DFT results

Formula	Symmetry	Case	Theory	Remark	Result	experiment
Pb₃SnTi₂O₉	#99	-	mBEEF	-	harmonic average of the effective mass of holes over crystal directions 0.750 mₑ	-
chalcopyrite CuAlSe₂	#122	[110] axis strained uniaxially by +2.25%	HSE06 hybrid DFT	-	average volume per atom 22.1 Å³ per atom	unstrained CuAlSe2 (I-42d): volume = 21.54 Å³/atom (diffraction)
In₂B₃N₅	#119	-	r²SCAN+D4	-	me* 0.23 mₑ	-
BeZn₂S₂Se	#119	-	SOGGA	-	elastic tensor component C13 64.85 GPa; elastic tensor component C33 115.9 GPa; elastic tensor component C44 48.36 GPa; Poisson's ratio νH in the Hill approximation 0.299; longitudinal sound velocity vl (polycrystalline) 5.527 km/s; polycrystalline transverse sound velocity 2.960 km/s	-
NaAgCaPbCl6	R3	-	r2SCAN meta-GGA	doubtful	harmonic average of the effective mass of holes over crystal directions 6.613 mₑ	-
NaGaPbO4	I-4	-	HSE06 hybrid DFT	-	calculated lowest direct band-gap energy E_dir 2.928 eV	-
Cs2SrCdCl6	Fm-3m	-	mBEEF	doubtful	harmonic average of the effective mass of holes over crystal directions 2.168 mₑ	-
Ce₃GaN	#221	-	r2SCAN meta-GGA	-	density of electronic states g(E) within roughly 0.4 eV on either side of the Fermi level 1.539 states/eV per atom; spin polarization near the Fermi level 56.87 %; maximum local spin moment 0.772 μ_B	-